{"formula": "VTe2", "case": "sheet", "xc": "DFT (LDA)", "net magnetic moment μ [μB per atom]": 0.08}
{"formula": "ZrTiNbN3", "sg": "Imm2", "case": "+0.8% biaxial strain in the (001) plane", "xc": "MACE-MPA-0 (machine-learned potential)", "mean atomic volume [Å^3/atom]": 11.1}
{"formula": "Ga3Al2P2Sb3", "sg": "R3m", "xc": "PBE+D3", "mean atomic volume [Å^3/atom]": 25.7}
{"formula": "SrGaSO2", "sg": "P4/mmm", "xc": "DFT-PBE", "DOS within ~0.2 eV of EF [states/eV per atom]": 0.958}
{"formula": "MoSeTe", "case": "sheet, +2.4% biaxial strain in its plane", "xc": "DFT-PBEsol", "remark": "without LO-TO splitting", "top zone-centre optical mode [cm⁻¹]": 319}
{"formula": "CaIn2Al2", "sg": "Imm2", "xc": "PET-OMat-S (machine-learned potential)", "remark": "doubtful: it relaxed to a cell whose proportions differ from the given one's by over 8%", "mean atomic volume [Å^3/atom]": 24.9}
{"formula": "Sn3SO6", "sg": "P21/m", "xc": "MACE-MPA-0 (machine-learned potential)", "remark": "doubtful: it includes the strain energy of another functional's geometry", "formation energy per atom [eV per atom]": -1.48}
{"formula": "Ti", "sg": "Fm-3m", "xc": "DFT (LDA)", "remark": "doubtful: it includes the strain energy of another functional's geometry", "energy with respect to the hexagonal close-packed structure [meV/atom]": 55.04}
{"formula": "GaAlSb2", "sg": "R3m", "xc": "MACE-MPA-0 (machine-learned potential)", "mean atomic volume [Å^3/atom]": 29.9}
{"formula": "In2Ga2P3As", "sg": "R3m", "xc": "DFT-r2SCAN", "electron effective mass m* [m_0]": 0.08}
{"formula": "GeSb2SeTe3", "case": "two-dimensional (2D) nanosheet", "xc": "rev-vdW-DF2", "calculated energy gap [eV]": 0.65}
{"formula": "Mg6HgTe7", "sg": "R3m", "xc": "DFT-PBE", "mass per unit volume [g/cm³]": 4.225, "average distance from each atom to its closest neighbor [Å]": 2.823, "a [Å]": 4.622, "c [Å]": 78.99, "mean distance between the magnesium site and the 4 closest atoms [Å]": 2.822}
{"formula": "Ag2In2Si", "sg": "Cm", "xc": "DFT (LDA)", "mean atomic volume [Å^3/atom]": 19.2}
{"formula": "wurtzite CdO", "sg": "P63mc", "lab value": "CdO (Fm-3m): volume = 12.94 Å³/atom (diffraction)", "xc": "PBE+D3(BJ)", "mean atomic volume [Å^3/atom]": 16.4}
{"formula": "Zr9V4Cr", "sg": "P63/mmc", "xc": "DFT-PBE", "formation energy per atom [eV per atom]": 0.07}
{"formula": "rock-salt YS", "sg": "Fm-3m", "lab value": "shear modulus = 48.88 GPa (NaCl type, polycrystal), Young's modulus = 125.5 GPa (single crystal, isotropic average of ultrasonic single-crystal elastic constants), C11 = 250 GPa, C12 = 20 GPa", "xc": "DFT-PBE", "DOS within ~0.2 eV of EF [states/eV per atom]": 0.466, "average Fermi velocity [10⁵ m/s]": 8.553, "G_Hill [GPa]": 42.36, "Young's modulus (Voigt–Reuss–Hill average) [GPa]": 110.5, "c11 [GPa]": 226.5, "c12 [GPa]": 28.37}
{"formula": "GeInSbTe4", "case": "two-dimensional (2D) nanosheet", "xc": "DFT (LDA)", "DOS within ~0.2 eV of EF [states/eV per atom]": 0.379}
{"formula": "ZrNb5N6", "sg": "R32", "case": "at 3 GPa", "xc": "DFT-r2SCAN", "DOS within ~0.4 eV of EF [states/eV per atom]": 0.277}
{"formula": "CuAu-I ordered InGaAs2", "xc": "DFT-PBEsol", "bulk modulus B0 [GPa]": 63}
{"formula": "LaLuS3", "sg": "P3m1", "xc": "DFT-PBE", "directional harmonic mean hole mass ⟨1/mh*⟩⁻¹ [m_0]": 0.441}
{"formula": "Cd5S3Se2", "sg": "I-4m2", "xc": "DFT-PBEsol", "mean atomic volume [Å^3/atom]": 26.0}
{"formula": "AlNbO4", "sg": "P-4m2", "xc": "DFT (LDA)", "remark": "without LO-TO splitting", "top zone-centre optical mode [cm⁻¹]": 756}
{"formula": "ZnGeO2", "sg": "P4/nmm", "xc": "rVV10", "mean atomic volume [Å^3/atom]": 14.1}
{"formula": "AlB2N3", "sg": "Cm", "case": "+2% uniaxial strain along [001]", "xc": "DFT-PBEsol", "mean atomic volume [Å^3/atom]": 8.7}
{"formula": "GaAl6As5Sb2", "sg": "R3m", "xc": "DFT-PBEsol", "mean atomic volume [Å^3/atom]": 24.6}
{"formula": "MnFeNi2", "sg": "Pmmm", "case": "+1.12% shear strain between [001] and [010]", "xc": "DFT-PBEsol", "average distance from each atom to its closest neighbor [Å]": 2.457, "shortest bond length from Fe to its first coordination sphere [Å]": 2.470, "maximum first-shell Fe–neighbour separation r_max [Å]": 2.489}
{"formula": "rocksalt CuBr", "lab value": "CuBr (F-43m): longitudinal speed of sound = 3.33 km/s (single crystal, low temperature, resonant Brillouin scattering), Debye temperature = 163 K (from elastic constants, from the elastic constants measured by Hanson et al.)", "xc": "optB88-vdW", "c44 [GPa]": 9.89, "Poisson's ratio (Hill)": 0.384, "polycrystalline longitudinal elastic wave velocity vl [km s⁻¹]": 3.330, "polycrystalline shear wave velocity [km s⁻¹]": 1.444, "Debye characteristic temperature from elastic data [K]": 178.5}
{"formula": "AuCu3Sn4", "sg": "C2/m", "xc": "PET-OMAD-S (machine-learned potential)", "remark": "without LO-TO splitting", "top zone-centre optical mode [cm⁻¹]": 224}
{"formula": "CoAg2", "sg": "Fm-3m", "xc": "optB86b-vdW", "remark": "doubtful: the average over energy may be far from the value at the Fermi level itself, and can even change the other way", "DOS within ~0.2 eV of EF [states/eV per atom]": 1.640}
{"formula": "HfTi3O8", "sg": "Cmmm", "case": "+1% uniaxial strain along [100]", "xc": "GFN1-xTB (tight binding)", "calculated energy gap [eV]": 1.48}
{"formula": "MgZnNI", "sg": "R3m", "case": "at 4 GPa", "xc": "DFT-PBE", "volume change [%]": -5.640}
{"formula": "Na3ClI2", "sg": "P-3m1", "xc": "PBE+D3", "formation energy per atom [eV per atom]": -1.66}